Calculated properties

When a sheet of GaOCl is calculated with r²SCAN, the theoretical minimum direct energy gap is 1.786 eV.

We ran HSE on raspite (PWO) (No. 14) and found that its theoretical minimum direct energy gap is 3.636 eV. Measurements on it find an optical gap of 3.75 eV (6 K, exciton band from reflectance with Kramers-Kronig analysis).